Within MACE-MPA-0 (machine-learned potential), BaSr2Ga (P4/mmm) is found to have a bulk modulus B0 of 19 GPa.
CaO2 (Pna21) was studied in MN12-SX, where its theoretical electronic band gap equals 6.12 eV.
Within PET-OMat-S (machine-learned potential), Ni2GaSb (P-6m2) is found to have a lowest ω_opt(Γ) (< 0 if imaginary) of 137.8 1/cm.
Within PET-OMat-S+D3(BJ) (machine-learned potential), CdHgZn4Se6 (P3m1) is found to have a cell volume per atom of 24.7 Å^3/atom.
Ca2GaSn (P4/mmm) was studied in HSE06, where its lowest ω_opt(Γ) (< 0 if imaginary) equals 35.11 1/cm.
Within MACE-MPA-0 (machine-learned potential), La3In2Ge (P-3m1) is found to have a G_VRH of 13.94 GPa, a Young's modulus (Voigt–Reuss–Hill average) of 38.42 GPa, a second-order elastic constant C11 of 73.88 GPa, a second-order elastic constant C12 of 51.26 GPa, a second-order elastic constant C13 of 31.34 GPa and a second-order elastic constant C33 of 95.16 GPa.
Within HSEsol, Ge3Sn6C (R3m) (1.5 GPa) is found to have a cell volume per atom of 26.0 Å^3/atom.
Within vdW-DF2, HfZrS3Te (Cm) is found to have a cell volume per atom of 27.8 Å^3/atom.
HfTiHg (P4/nmm) was studied in MS-PBEl, where its E_f equals -0.06 eV/atom.
Within PBEsol+DMFT, Ti2CoN (Cmcm) is found to have a theoretical electronic band gap of 0.00 eV.
Ag2In2SeS3 (C2) (biaxially strained by +1.5% in the (001) plane, cell otherwise fixed) was studied in r²SCAN, where its lowest ω_opt(Γ) (< 0 if imaginary) equals 31.79 1/cm.
Zr2SiAsTe2 (P-4m2) (same cell size and shape as Zr2GeAsTe2) was studied in rVV10 (remark: without LO-TO splitting), where its highest-frequency Γ mode without LO–TO splitting equals 299 1/cm.
Within r²SCAN, Ti3RePd2 (P4/mmm) (same cell size and shape as Ti3ReNi2) is found to have a DOS within ~0.2 eV of EF of 0.900 states/eV per atom.
Within HSE12s+SOC, I2Br (C2) is found to have a theoretical electronic band gap of 1.92 eV.
MgHgS2 (C2/m) was studied in PBEsol, where its bulk modulus B0 equals 32 GPa.
Within HSE06, CdBi3N (Pm-3m) is found to have a lowest ω_opt(Γ) (< 0 if imaginary) of -200.0 1/cm.
Within PBEsol, NaLi2BiCl6 (R3) (on the lattice of NaLi2BiBr6) is found to have a lowest ω_opt(Γ) (< 0 if imaginary) of 31.36 1/cm.
Pt3TeSSe4 (P3m1) was studied in r2SCAN+D3(BJ), where its lowest ω_opt(Γ) (< 0 if imaginary) equals 25.54 1/cm.
PbCd3S4 (Cm) (+3% biaxial strain in the (100) plane) was studied in r²SCAN, where its cell volume per atom equals 27.0 Å^3/atom.
Within rev-vdW-DF2, Cr2Rh (Fd-3m) is found to have a cell volume per atom of 12.1 Å^3/atom.
Within r2SCANh, RbNbSe3 (Cmc21) (ε_biax = +1% in the (001) plane) is found to have a theoretical Eg (direct) of 0.585 eV.
Within r²SCAN, rocksalt CdS (+1% uniaxial deformation along [111]) is found to have a cell volume per atom of 20.4 Å^3/atom. Experimentally, unstrained CdS (F-43m) has a volume of 24.81 Å³/atom (diffraction).
Cs2Rb2HFBr2 (P2/m) was studied in r2SCAN+D3(BJ) (remark: doubtful: it includes the strain energy of another functional's geometry), where its E_f equals -1.83 eV/atom.
Ga2Al3N5 (R3m) was studied in LDA (remark: doubtful), where its electron effective mass m* equals 0.25 m₀.